First-principles data

Sc3C2 in R-3m, at 5 GPa by r2SCAN meta-GGA → unit cell dimension a 3.321 angstrom, unit-cell parameter c 24.93 angstrom, crystallographic density Dx 3.324 g cm⁻³, average nearest-neighbor distance ⟨dNN⟩ 2.223 angstrom
rhombohedral Br1 Cs1 F6 in R-3m, No. 166, +3% uniaxial strain along [0001], other dimensions held by DD-PBE0 → computed direct band gap 7.799 eV
chalcopyrite MgSiAs2 in I-42d, -4.5% biaxial strain in the (100) plane by r2SCAN0 → computed band gap Eg 2.32 eV; vs observed: unstrained MgSiAs2 (I-42d): band gap 1.83 eV
rhombohedral C5 Nb4 Si1 in R3m, No. 160 by r2SCAN+rVV10 → average DOS within approximately ±0.2 eV of the Fermi level 0.628 states/eV per atom
Mo2Co3Si Laves phase by WC → average DOS within approximately ±0.4 eV of the Fermi level 1.154 states/eV per atom
tetragonal Fe2 In1 Si1 in P4/mmm, No. 123 by DFT (PBEsol) → average DOS within approximately ±0.2 eV of the Fermi level 0.980 states/eV per atom, ⟨vF⟩ 2.464 10⁵ m/s, spin polarisation in the vicinity of the Fermi level -49.56 %, isotropic shear modulus μ (Hill approximation) 81.86 GPa, Young's modulus (Voigt–Reuss–Hill average) 208.5 GPa, elastic tensor component C11 297.3 GPa
Eu3SnZnTe5 in R3m by DFT (PBEsol) (remark: doubtful: the average over energy may be far from the value at the Fermi level itself, and can even change the other way) → average DOS within approximately ±0.2 eV of the Fermi level 1.325 states/eV per atom, spin polarisation in the vicinity of the Fermi level 93.13 %
orthorhombic Al2 O5 Sr2 in Immm, No. 71 by MACE-MPA-0 (machine-learned potential) → volume 20.3 Å3/atom
LiVC2O6 in R-3 by PBEsol+DMFT → maximum dynamically screened moment of a d shell in the paramagnetic state 1.979 Bohr magnetons, largest instantaneous d-shell magnetic moment 2.164 Bohr magnetons
trigonal Rh3 Sb1 Zn2 in P-3m1, No. 164, -1.6% uniaxial strain along [11-20] by DFT (PBEsol) (remark: doubtful: a reported test of magnetic order or of stability may not show what is said of it) → E_strained − E_unstrained -1.210 meV atom⁻¹
TaN in P63/mmc, on the lattice of HfN by LAK → computed band gap Eg 0.00 eV; vs observed: unstrained TaN (ε, hexagonal, P-62m): band gap 0 eV (a metal, no gap)
rhombohedral Cu1 Ga1 O6 Si2 in R3, No. 146 by BLYP → computed band gap Eg 0.00 eV
rhombohedral K1 O3 Ru1 in R-3, No. 148, +3% biaxial strain in the (0001) plane by r2SCAN meta-GGA (remark: doubtful: the average over energy may be far from the value at the Fermi level itself, and can even change the other way) → average DOS within approximately ±0.2 eV of the Fermi level 0.531 states/eV per atom
orthorhombic Bi2 Li1 Na1 O12 Ti4 in Amm2, No. 38 by SevenNet-0 (machine-learned potential) → volume 13.4 Å3/atom
hexagonal Cu2 Ga2 Hf1 Zr1 in P-6m2, No. 187, P-6m2 order with 50% unlike pairs by r2SCAN+rVV10 → average DOS within approximately ±0.4 eV of the Fermi level 0.600 states/eV per atom
monoclinic Ag1 Cl4 K2 Rb1 in P2/m, No. 10 by HSE06 hybrid DFT → formation energy -1.65 eV/atom